Calculated properties

[PBEsol] Mo5As2P3 (P-6m2), cell parameters taken from Ta5As2P3: electrical resistivity at 300 K = 18.6 μΩ·cm
[PBEsol] MgTlO6I (P312): heat of formation = -1.05 eV per atom
[PBEsol] Ba3SrGe2Se8 (Pm): mean atomic volume = 29.5 Å3/atom
[LDA] PtIrGe2 (Pmc2_1): DOS near EF (about ±0.2 eV) = 0.154 states/eV per atom
[vdW-DF2] BaCdCu (P-6m2): heat of formation = -0.36 eV per atom
[DD-r2SCANH] alpha-cristobalite silicon(IV) oxide, (110) biaxial strain, ε = -1%: calculated minimum vertical band gap = 10.52 eV; vs experimental value: unstrained SiO2 (P42/mnm): optical gap = 8.75 eV (single crystal, 290 K, optical absorption threshold)
[PBEsol+DMFT] LaFe2 (Fd-3m): largest local d moment surviving at long times in the paramagnet = 1.440 Bohr magnetons, largest instantaneous d-shell magnetic moment = 2.210 Bohr magnetons, mass enhancement m*/m = 3.055
[r2SCAN] InAlPSb (Pmm2), (001) in-plane biaxial strain of -3%, no out-of-plane cell relaxation: strain energy = 23.06 meV per atom, mean in-plane stress (negative in compression) = -4.805 GPa
[r2SCAN] Y4RuNi3 (P4/mmm): mean atomic volume = 19.2 Å3/atom
[SevenNet-l3i5 (machine-learned potential)] HfMoSi2C4 (P3m1) (remark: doubtful: the cell is unstable against strain in DFT): bulk elastic modulus = 183 GPa
[optPBE-vdW] Ga2Te2BrI (Cm): bulk elastic modulus = 13 GPa
[optPBE-vdW] Sr2Rh (Fm-3m) (remark: without LO-TO splitting): highest-frequency Γ mode without LO–TO splitting = 126 1/cm